First-principles data

With r2SCAN+rVV10, we obtain for monoclinic HoLa2Tl3Te6 (space group C2/m) a volume of 36 Å³/atom.

Calculations on orthorhombic C4H3N3O (space group Pna21) with r2SCAN+rVV10 yield a volume of 10 Å³/atom. In the lab, it shows a volume of 10.19 Å³/atom (120 K, diffraction).

Calculations on orthorhombic Pt4Mg9Sc11 (space group Cmmm) with r²SCAN yield a volume of 22 Å³/atom.

With r²SCAN, we obtain for monoclinic MoNb6 (space group C2/m) a volume of 18 Å³/atom.

Calculations on cubic TlRbCs2F6 (space group Fm-3m) with r²SCAN yield a volume of 22 Å³/atom.

Calculations on monoclinic Cu2K2RbCl6 (space group C2/m) with r2SCAN+rVV10 yield a volume of 29 Å³/atom.

With r2SCAN+rVV10, we obtain for orthorhombic OsNa3Br8 (space group C222) a volume of 30 Å³/atom.

With r2SCAN+rVV10, we obtain for C15H12F3N3 (space group P-1) a volume of 9 Å³/atom.

With r²SCAN, we obtain for rhombohedral Ti4ZrN2 (space group R-3m) a volume of 14 Å³/atom.

With r²SCAN, we obtain for tetragonal BePt4Ce2Si3 (space group P-4m2) a volume of 17 Å³/atom.

Calculations on tetragonal Sn4Pt3PdCa2 (space group P-4m2) with r²SCAN yield a volume of 22 Å³/atom.

Calculations on cubic TcPuBa2O6 (space group Fm-3m) with r2SCAN+U yield a volume of 15 Å³/atom.

Calculations on K2CuF4 (space group I4/mmm) with r2SCAN+U yield a volume of 15 Å³/atom. Experimentally, it has a volume of 15.64 Å³/atom (diffraction).

With r²SCAN, we obtain for monoclinic GaZn3Mg (space group P21/m) a volume of 17 Å³/atom.

Calculations on tetragonal Ir4Fe (space group I4/m) with r²SCAN yield a volume of 14 Å³/atom.

Calculations on monoclinic C7H5ClO3 (space group P21/c) with r2SCAN+rVV10 yield a volume of 10 Å³/atom.

Calculations on orthorhombic AlAu3Cu (space group Cmcm) with r²SCAN yield a volume of 16 Å³/atom.

With r2SCAN+rVV10, we obtain for monoclinic Pu2NpCs2Se6 (space group C2/m) a volume of 36 Å³/atom.

With r2SCAN+U+rVV10, we obtain for triclinic TiCu2KCl8 (space group P-1) a volume of 24 Å³/atom.

With r²SCAN, we obtain for rhombohedral InNb2C (space group R3m) a volume of 16 Å³/atom.

Calculations on YPt4CuAl2 (space group R-3m) with r²SCAN yield a volume of 17 Å³/atom.

Calculations on monoclinic NbLiK2O4 (space group C2/m) with r²SCAN yield a volume of 17 Å³/atom.

Calculations on rhombohedral Pd2Ni7Ca3 (space group R-3m) with r²SCAN yield a volume of 15 Å³/atom.

Calculations on monoclinic BiSc6Sb5 (space group C2/m) with r2SCAN+rVV10 yield a volume of 25 Å³/atom.